Calculated properties

compound & symmetry & case & theory & remark & result & measured \\
\hline
In2GaAl2P5 & Cm & -2% biaxial strain in the (010) plane & GFN1-xTB (tight binding) & - & volume per atom 22.7 A^3/atom & - \\
orthorhombic SrPbTi$_{2}$O$_{6}$ & Amm2 & - & SCAN & - & electron band mass 0.79 mₑ & - \\
trigonal Sn$_{5}$Si$_{7}$ & P3m1 & - & PBE & - & length of lattice vector a 4.203 angstrom; c lattice constant 20.80 angstrom; crystal density 4.124 g cm⁻³; average nearest-neighbour interatomic distance 2.506 angstrom; minimum first-shell coordination distance d$_{min}$ of Sn 2.592 angstrom; largest Sn–ligand distance in the first coordination shell 2.867 angstrom & - \\
orthorhombic VCu$_{2}$Sn & Ama2 & - & PBE & - & DOS at the Fermi level 0.542 states/eV per atom; spin polarisation of the electronic states near the Fermi level -19.82 %; maximum site-projected spin moment 0.605 μB & - \\
rhombohedral bismuth scandate & R3c & - & LDA (VWN) & - & theoretical energy gap 3.07 eV & - \\
zinc blende Si$_{0.5}$Ge$_{0.5}$ & - & - & GFN1-xTB (tight binding) & - & Hill-averaged shear modulus G$_{H}$ 39.11 GPa; aggregate Young's modulus Y (VRH) 100.2 GPa; ΔE (vs. R$\bar{3}$m phase) 3.89 meV per atom & - \\
Zn3CdSnSiO8 & R3m & - & PBEsol & - & crystal density 6.188 g cm⁻³; average nearest-neighbour interatomic distance 1.893 angstrom; length of lattice vector a 6.069 angstrom; c lattice constant 14.72 angstrom; avg. NN distance at the Zn site (6 neighbors) 2.137 angstrom & - \\
monoclinic Hf$_{3}$ZrTi$_{2}$N$_{6}$ & Pm & +0.75% (001) biaxial strain & PBE & - & volume per atom 11.2 A^3/atom & - \\
cubic SnSi$_{2}$ & Fm$\bar{3}$m & - & PBEsol & - & crystal density 4.286 g cm⁻³; average nearest-neighbour interatomic distance 2.802 angstrom; length of lattice vector a 6.472 angstrom; shortest Sn–X distance (X any atom) 2.802 angstrom & - \\
cubic iron & Fm$\bar{3}$m & - & PBEsol & doubtful & length of lattice vector a 3.404 angstrom; crystal density 9.401 g cm⁻³; average nearest-neighbour interatomic distance 2.407 angstrom & a = 3.59 Å (γ, fcc); Fe (Im-3m): density = 7.86 g/cm³ (pure) \\
Mn$_{2}$K$_{2}$RbF$_{7}$ & I4/mmm & under biaxial strain of +1.5% in the (001) plane, other dimensions fixed & PBE & not the ground state & magnetic moment 0.83 μ_B/atom & - \\
trigonal ordered MoVS$_{3.5}$Te$_{0.5}$ & P3m1 & - & PBE+D3(BJ) & - & near-Fermi-level density of states (DOS, window half-width ≈ 0.4 eV) 0.358 states/eV per atom; spin polarisation of the electronic states near the Fermi level -25.58 %; maximum site-projected spin moment 0.748 μB & - \\
tetragonal BaPbSn$_{2}$O$_{6}$ & P4/mmm & - & PBE & - & volume per atom 14.4 A^3/atom & - \\
rhombohedral Ga$_{7}$N$_{2}$P$_{5}$ & R3m & +1.5% (0001) biaxial strain & GFN1-xTB (tight binding) & - & volume per atom 20.4 A^3/atom & - \\
orthorhombic chromium niobate & Cmmm & - & PBEsol & - & volume per atom 10.6 A^3/atom & - \\
tetragonal ordered HgS$_{0.75}$Te$_{0.25}$ & I$\bar{4}$2m & atomic ordering with Fmm2 symmetry & Stillinger-Weber (force field) & - & transverse wave speed c$_{T}$ in a polycrystalline solid 1.626 km s⁻¹; Debye temperature from elastic constants 181.3 K & - \\
alpha-cesium chloride & Pm$\bar{3}$m & - & GW (G0W0@PBE) & - & theoretical energy gap 7.49 eV & band gap = 8.3 eV \\
tetragonal LaBi$_{2}$O$_{4}$Cl & P4/mmm & shear strain of +2.25% between the [110] and [001] directions & PBEsol+D3(BJ) & - & electron band mass 0.25 mₑ & - \\
hexagonal indium & P6$_{3}$/mmc & initial structure: P63/mmc & PBEsol & - & crystal density 7.450 g cm⁻³; average nearest-neighbour interatomic distance 3.301 angstrom; length of lattice vector a 3.301 angstrom; c lattice constant 10.85 angstrom; shortest In–X distance (X any atom) 3.301 angstrom & In (distorted ccp, I4/mmm): density = 7.31 g/cm³ \\
Sn2CdSeTe2 & P3m1 & - & PET-OMat-S (machine-learned potential) & - & formation enthalpy -0.34 eV per atom & - \\
trigonal W$_{3}$VSe$_{4}$Te$_{4}$ & P3m1 & - & rev-vdW-DF2 & - & magnetic moment 0.07 μ_B/atom & - \\
Co4NiSi10 & C2/m & -3.6% uniaxial strain along [010], other dimensions held & optB88-vdW & - & near-Fermi-level density of states (DOS, window half-width ≈ 0.4 eV) 0.284 states/eV per atom; energy relative to the unstrained structure 14.73 meV per atom; uniaxial normal stress (compression negative) -10.31 GPa & - \\
tetragonal Sr$_{2}$HfSnS$_{6}$ & P4/mmm & at a pressure of 2.5 GPa & PBE & - & volume per atom 24.4 A^3/atom & - \\
tetragonal ZnSnO$_{2}$ & P4mm & - & LDA & - & formation enthalpy -1.25 eV per atom & - \\